Computed values

MgTlBiCl6 in P312, no. 149, (11-20) in-plane biaxial strain of -2.4% | DFT-HSE06 | calculated band gap 4.53 eV
HfTi3Pd2 in P4mm, no. 99 | PET-OMat-S (machine-learned potential) | formation energy -0.46 eV per atom
RbKSeS in P3m1, no. 156 | DFT-r2SCAN | hole mass (harmonic mean over directions) 2.052 m_e
MgLaAg2Ga2 in P-3m1, no. 164 | DFT-PBEsol | elastic constant C33 100.4 GPa | elastic constant C44 34.44 GPa | Poisson's ratio (Hill average) 0.305 | longitudinal speed of sound in a polycrystal 4.170 km/s | transverse speed of sound in a polycrystal 2.208 km/s | elastic Debye temperature 268.6 K
Ta2WRu in Fm-3m, no. 225 | DFT-PBEsol (remark: doubtful: two programs disagree under PBEsol) | resistivity at 300 K 8.1 μΩ cm
Li2SnSTe2 in P3m1, no. 156 | DFT-HSE06 | calculated band gap 0.00 eV
α-cristobalite SiO2 | PET-OMat-S (machine-learned potential) | volume 15.3 Å³ per atom [measured: volume = 14.36 Å³/atom (301 K, diffraction)]
Mo3Ru in P4/mmm, no. 123, lattice fixed to that of Ta3Ru | DFT-r2SCAN | resistivity times mean free path, ρλ (in the basal plane) 5.236 10⁻¹⁶ Ω m² | resistivity times mean free path, ρλ (along c) 7.707 10⁻¹⁶ Ω m²
NiAs-type IrSn in P6_3/mmc, no. 194, pressure: 6 GPa | DFT-PBEsol | density of states within about 0.2 eV of the Fermi level 0.369 states/eV per atom | mean Fermi velocity 8.192 10⁵ m/s
Zn4AuCu in P4/mmm, no. 123 | DFT-PBEsol | resistivity times mean free path, ρλ (along c) 14.31 10⁻¹⁶ Ω m²
Ti6SeO5 in P-62m, no. 189, (10-10) in-plane biaxial strain of -2% | GFN1-xTB (tight binding) | lowest optical phonon at the zone centre (negative if imaginary) 46.51 cm⁻¹
TaZr3Mo3Al in R3 | DFT-PBEsol | lowest optical phonon at the zone centre (negative if imaginary) 102.4 cm⁻¹
WAl3 in P4/mmm, no. 123 | DFT-HSE06 | volume 15.7 Å³ per atom
BNbO4 in I-4, no. 82, lattice fixed to that of BVO4 | PET-OMat-S (machine-learned potential) | lowest optical phonon at the zone centre (negative if imaginary) 123.8 cm⁻¹
stannite Cu2ZnSiTe4, (100) in-plane biaxial strain of -2.4% | DFT-PBEsol | lowest optical phonon at the zone centre (negative if imaginary) 46.68 cm⁻¹
W2TaVC2 in Cm, no. 8 | DFT-PBEsol | longitudinal speed of sound in a polycrystal 5.375 km/s | transverse speed of sound in a polycrystal 2.568 km/s | elastic Debye temperature 372.7 K
Al4CO4 in Cmc2_1, no. 36, +1% biaxial strain parallel to (001), zero out-of-plane strain | HISS | calculated band gap 5.79 eV
TiAl2 in Pmmn, no. 59 | r2SCAN+rVV10 | density of states within about 0.2 eV of the Fermi level 0.630 states/eV per atom
Mg3Cd3Pt4Au2 in I4/mmm, no. 139 | MS0 | volume 16.5 Å³ per atom
Sr2MgAl in P4mm, no. 99 | DFT-HSE06 (remark: without LO-TO splitting) | highest zone-center phonon frequency 208 cm⁻¹
K2Pd2PtTe4 in C2/m, no. 12 | DFT-PBEsol | volume 29.4 Å³ per atom
Mn2FePb in P4/mmm, no. 123 | DFT-PBEsol | net magnetic moment 1.98 μB per atom
VIr5 in P4/mmm, no. 123, lattice fixed to that of VPt5 | DFT (LDA) | density of states within about 0.2 eV of the Fermi level 0.982 states/eV per atom
Ta4GeSi7 in P4mm, no. 99 | MACE-MPA-0 (machine-learned potential) (remark: without LO-TO splitting) | highest zone-center phonon frequency 336 cm⁻¹
Hf2WN3 in Immm, no. 71, lattice fixed to that of Hf2CrN3 | DFT-r2SCAN | density of states within about 0.2 eV of the Fermi level 0.307 states/eV per atom
Ti2Ru3Sb2 in R3m, no. 160 | DFT-HSE06 (remark: without LO-TO splitting) | highest zone-center phonon frequency 286 cm⁻¹
Rh2MnAl in P4/mmm, no. 123 | DFT-PBEsol | net magnetic moment 1.00 μB per atom
KBaP in F-43m, no. 216 | DFT-HSE06 | calculated band gap 1.78 eV
LuZnNO in P4/mmm, no. 123 | WC | density of states within about 0.2 eV of the Fermi level 0.025 states/eV per atom
HfSiO4 in I4_1/amd, no. 141 | DFT-r2SCAN | lattice constant a 6.556 Å | lattice constant c 5.966 Å | density 7.009 g/cm³ | mean distance to the nearest neighbour 1.704 Å [measured: a = 6.573 Å (zircon type (hafnon), synthetic), density = 7 g/cm³ (tetragonal, 298 K)]
stannite Cu2HgGeS4 in I-42m | revTPSS (remark: doubtful: it includes the strain energy of another functional's geometry) | formation energy -0.21 eV per atom
Cu3Co4Ge2 in P-3m1, no. 164 | DFT-PBEsol | density of states within about 0.2 eV of the Fermi level 0.811 states/eV per atom | spin polarisation near the Fermi level -48.96 % | shear modulus (Hill average) 70.88 GPa | Young's modulus (Hill average) 190.6 GPa | elastic constant C11 340.4 GPa | elastic constant C12 156.9 GPa